Calculated properties

optB88-vdW run on 2H-tantalum disulfide in P63/mmc, No. 194, 2D sheet, 4 ML finished: E_vac − EF = 6.2 eV [experiment: TaS2 (P63/mmc): work function = 5.6 eV]
PET-MAD-S 1.6 (machine-learned potential) run on D022 NbPd3 finished: V/N = 15 Å³/atom [experiment: volume = 14.90 Å³/atom (diffraction)]
GGA-PBE run on Ti2FeCoO6 in R3, No. 146 finished: formation energy = -2.2 eV per atom
MACE-MPA-0 (machine-learned potential) run on TiNiSi4 in P4/mmm, No. 123, Co substitutional on Ni, 1 of 4 replaced finished: ΔE_sub = -0.5 eV
PBE+D3(BJ) run on Ag2InAlSe4 in I-4, (100) surface, 12.0 Å film finished: ionization potential (IP) = 5.7 eV
r2SCAN+D3(BJ) run on InAl2As2P in P3m1, No. 156, neutral P-on-As antisite (next to 3 Al and 1 In), pure-element reservoirs, 54-atom supercell (remark: doubtful: it includes the strain energy of another functional's geometry) finished: energy of formation = -0.1 eV
GGA-PBE run on GaAl3B2As5P in Cm, No. 8 finished: theoretical band gap = 0.2 eV
WC run on magnesium metavanadate in C2/m, No. 12, N substitutional on O (3-fold site), doped with 16.7% nitrogen finished: cell spin magnetic moment = 1 μB, largest local magnetic moment (spin contribution) = 0.286 μB
MACE-MPA-0 (machine-learned potential) run on InGa3Al2P6 in C2, No. 5 finished: V/N = 22 Å³/atom
GGA-PBEsol run on YInAl2O6 in R3 finished: theoretical density = 5.385 g/cm3, average nearest-neighbour interatomic distance = 1.981 angstrom, average nearest-neighbor distance around In (CN = 6) = 2.176 angstrom, average nearest-neighbor distance around Y (CN = 6) = 2.271 angstrom
GGA-PBE run on barium zincate in P3121, No. 152 finished: theoretical band gap = 2.3 eV
SevenNet-l3i5+D3(BJ) (machine-learned potential) run on W3MoS8 in P-6m2, V substituting for Mo, 1 in 4 finished: ΔE_sub = 0.0 eV
rigid-ion Morse (force field) run on α-PbO2-type germanium dioxide (001) in Pbcn, No. 60, film thickness 7.3 Å finished: surface energy = 2.0 J m-2
DFT-LDA run on ScCd3, (0001) surface slab, ≈10-Å-thick layer (remark: doubtful) finished: N(E) within ~0.2 eV of EF = 0.667 states/eV per atom
PBE0@PBE run on lanthanum lutetium oxide (11-20) in P3m1, No. 156, film thickness 7.5 Å finished: theoretical smallest valence-to-conduction band gap at the same k-point = 5.374 eV [experiment: LaLuO3 (Pnma): optical gap = 5.6 eV (at an unstated temperature, on a single crystal)]
BLYP run on Ru2Al3 (001) in I4/mmm, No. 139, film thickness 14.3 Å (remark: doubtful) finished: N(E) within ~0.2 eV of EF = 0.214 states/eV per atom
GGA-PBE run on ullmannite-type PdSbS (001), film thickness 9.4 Å finished: N(E) within ~0.2 eV of EF = 0.442 states/eV per atom
GGA-PBE run on HfTiO4 in Pmn21, (100) surface, 7.8 Å film finished: ionization potential (IP) = 7.4 eV
MACE-MPA-0+D3(BJ) (machine-learned potential) run on SC16 aluminum arsenide (001), film thickness 7.0 Å finished: surface energy = 0.6 J m-2
GGA-PBEsol run on K5CuSb2 in R-3m, No. 166, +1.2% biaxial strain in the (0001) plane, indexed on the ordered cell finished: unit-cell parameter a = 5.961 angstrom, length of lattice vector c = 27.80 angstrom
DFT-LDA run on Y3In2N5 in Immm, No. 71 finished: effective mass of electrons = 0.70 m_0
PET-MAD-S 1.6 (machine-learned potential) run on TiPtSi2 in Pmn21, No. 31 finished: lowest optical phonon frequency at Γ (imaginary shown as negative) = 83.64 cm^-1
PET-MAD-S 1.6 (machine-learned potential) run on cubic aluminum nitride (110) in F-43m, No. 216, film thickness 6.2 Å finished: surface energy = 2.5 J m-2
HSE06@PBE run on rhombohedral bismuth selenide, 2D sheet, 1-layer slab finished: ionization potential (IP) = 6.3 eV